First-principles data

[rigid-ion Morse (force field)] SnGeO4 (space group Pmn21), -0.8% biaxial strain in the (001) plane: volume = 10.6 A^3/atom
[LDA] ordered Cd0.875Hg0.125S (space group Cm, No. 8), +1% biaxial strain in the (010) plane: calculated direct band gap = 0.833 eV
[PBE] KMgH3 (space group Pm-3m), +1.5% biaxial strain in the (001) plane: minimum optical phonon frequency ω_min at the Γ point (imaginary modes negative) = 175.5 1/cm
[PET-OMAD-S+D3(BJ) (machine-learned potential)] SrGeMoO6 (space group P312, No. 149), -0.75% biaxial strain in the (11-20) plane: strain energy = 0.699 meV atom⁻¹, average in-plane stress (σ_xx + σ_yy)/2 (tensile > 0) = -1.101 GPa
[PW91] half-Heusler PtHfGe: minimum optical phonon frequency ω_min at the Γ point (imaginary modes negative) = 163.6 1/cm, signed birefringence (n_ε − n_ω) = 0.000
[PBEsol] MnCdSe2 (space group Cm, No. 8), -0.8% biaxial strain in the (010) plane: longest Se bond length in the first coordination shell = 2.629 Å, strain perpendicular to the (010) plane = 0.928 %
[PET-OMAD-S (machine-learned potential)] WO3 (space group P-421m), +2.4% biaxial strain in the (001) plane: volume = 14.1 A^3/atom [observed: unstrained WO3 (P21/c): volume 13.22 Å³/atom (diffraction)]
[PBEsol] YLa3O6 (space group Cm, No. 8), +2% biaxial strain in the (001) plane, other dimensions held (remark: doubtful): hole effective mass (harmonic mean over directions) = 2.323 mₑ
[PBEsol+SOC] IrMo (space group P-6m2, No. 187): average DOS within approximately ±0.2 eV of the Fermi level = 0.767 states/eV per atom, mean carrier speed at the Fermi energy = 5.718 10⁵ m/s
[PBE] Al4Ni3 (space group C2/m, No. 12): volume = 14.5 A^3/atom
[PET-OMat-S (machine-learned potential)] Nb2Hf3N5 (space group R-3m, No. 166), -1% uniaxial strain along [1-100]: strain energy = 0.843 meV atom⁻¹, uniaxial stress σ (positive in tension) = -2.487 GPa
[HSE06] ordered Al0.5Ga0.5Sb (space group P3m1, No. 156): calculated direct band gap = 0.752 eV
[PBE] monoclinic NaOH (space group P21/m, No. 11), -1.6% uniaxial strain along [001]: volume = 11.1 A^3/atom [observed: unstrained NaOH (P21/m): volume 10.98 Å³/atom (diffraction)]
[PBE] Ga2AlNAs2 (space group P3m1): average DOS within approximately ±0.2 eV of the Fermi level = 0.104 states/eV per atom
[MACE-MPA-0 (machine-learned potential)] NbRuO4 (space group P21/c, No. 14): minimum optical phonon frequency ω_min at the Γ point (imaginary modes negative) = 52.32 1/cm
[PBE+U] Ni13Gd3C2 (space group P6/mmm, No. 191): cell length a = 5.004 Å, lattice parameter c = 10.71 Å